WC predicts that h-Al2Ti has a density of states within about 0.2 eV of the Fermi level of 0.435 states/eV per atom.
PBEsol+D3(BJ) gives a (010) film of Zn2Al3 (about 14 Å thick ({110} on the underlying cubic axes), with Ga for the outermost Al) (remark: doubtful) a density of states within about 0.2 eV of the Fermi level of 0.390 states/eV per atom.
PBEsol predicts that a (001)-oriented surface of rock-salt lanthanum antimonide (12.9 Å thin film) has a density of states within about 0.2 eV of the Fermi level of 0.115 states/eV per atom.
r2SCAN predicts that a (11-20)-oriented surface of SnGa4Ba (space group P3m1) (4.8 Å thin film) has a density of states within about 0.2 eV of the Fermi level of 0.289 states/eV per atom.
PBEsol predicts that a (110)-oriented surface of CsCl-type RuHf (11.4 Å thin film) has a density of states within about 0.2 eV of the Fermi level of 0.590 states/eV per atom.
RPBE predicts that Au (gold) (space group I4/mmm) has a density of states within about 0.2 eV of the Fermi level of 0.267 states/eV per atom and a mean Fermi velocity of 14.45 10⁵ m/s.
RPBE predicts that IrPd (space group R-3m) has a density of states within about 0.2 eV of the Fermi level of 1.192 states/eV per atom and a mean Fermi velocity of 4.105 10⁵ m/s.
PBEsol gives the (010) surface of TiMo (space group Cmmm) (4.6 Å film) a density of states within about 0.2 eV of the Fermi level of 1.229 states/eV per atom.
LDA predicts that a (11-20)-oriented film of ZrB2 (zirconium diboride) (≈9 Å thick, Zr → Ti substitution at the outermost Zr sites) has a density of states within about 0.2 eV of the Fermi level of 0.489 states/eV per atom.
LDA gives hcp rhenium (space group P6_3/mmc) a density of states within about 0.2 eV of the Fermi level of 0.811 states/eV per atom.
PBE predicts that a two-dimensional structure of ordered Ta0.5Nb0.5S2 (space group Cm) (2L) has a density of states within about 0.2 eV of the Fermi level of 0.736 states/eV per atom.
r²SCAN+D3(BJ)-ATM gives a two-dimensional structure of 1T-titanium ditelluride (1-layer-thick film) a density of states within about 0.2 eV of the Fermi level of 0.385 states/eV per atom.
LDA predicts that a (0001)-oriented surface of Ag3Au (space group P6_3/mmc) (7.1 Å thin film) (remark: doubtful) has a density of states within about 0.2 eV of the Fermi level of 0.476 states/eV per atom.
rev-vdW-DF2 predicts that MnPSe3 (manganese phosphorus triselenide) (space group R-3) (remark: not the ground state) has a density of states within about 0.2 eV of the Fermi level of 0.420 states/eV per atom, a spin polarisation near the Fermi level of 52.23 % and a largest spin moment on one atom of 4.015 μB. As measured, it has an ordered moment of 4.67 μB (for Mn, give or take 0.15, at 15 K, by neutron total scattering, on a powder).
PBE+D4 predicts that the (101) surface of θ-Al2Cu (space group I4/mcm) (3.8 Å film) has a density of states within about 0.2 eV of the Fermi level of 0.505 states/eV per atom.
LDA predicts that a (100)-oriented film of NiSi (nickel monosilicide) (slab thickness of about 8 Å) has a density of states within about 0.2 eV of the Fermi level of 0.577 states/eV per atom.
PBEsol gives the (110) surface of L10 NiPt (space group P4/mmm) (7.6 Å film) a density of states within about 0.2 eV of the Fermi level of 1.597 states/eV per atom, a spin polarisation near the Fermi level of -50.04 % and a largest spin moment on one atom of 0.803 μB.
WC gives SnAuCu (space group I4/mmm) a density of states within about 0.2 eV of the Fermi level of 0.310 states/eV per atom.
PBEsol gives the (10-10) surface of CrFe2 (space group P-3m1) (13.7 Å film) a density of states within about 0.2 eV of the Fermi level of 1.037 states/eV per atom, a spin polarisation near the Fermi level of 8.74 % and a largest spin moment on one atom of 2.233 μB.
PBE predicts that a (11-20)-oriented surface of WTaC (space group P3m1) (6.1 Å thin film) has a density of states within about 0.2 eV of the Fermi level of 0.723 states/eV per atom.
r2SCAN predicts that the (001) surface of rock-salt ZrN (space group Fm-3m) (13.8 Å film) has a density of states within about 0.2 eV of the Fermi level of 0.284 states/eV per atom.
PBEsol predicts that a (010)-oriented surface of In8CuAu (space group C222) (6.0 Å thin film) (remark: doubtful) has a density of states within about 0.2 eV of the Fermi level of 0.442 states/eV per atom.
PBE+D3 gives the (100) surface of CaN2 (space group I4/mmm) (3.6 Å film) a density of states within about 0.2 eV of the Fermi level of 0.457 states/eV per atom.
rSCAN gives a (10-10)-oriented surface of lithium-intercalated graphite (LiC6) (3.7 Å thin film) a density of states within about 0.2 eV of the Fermi level of 0.166 states/eV per atom.